DFT results

1. La2Co2O3Se2 (I4/mmm), spins alternating (101) planes: DFT-PBE average DOS within approximately ±0.2 eV of the Fermi level 0.563 states/eV per atom, highest spin moment of any atom 1.506 μ_B; vs experimental value: La2Co2O3Se2 (I4/mmm): ordered moment 3.29 μB (for Co, neutron powder diffraction)
2. Cd2Cs2Cl3Br3 (Pmm2): DFT (r2SCAN) ΔHf -1.69 eV per atom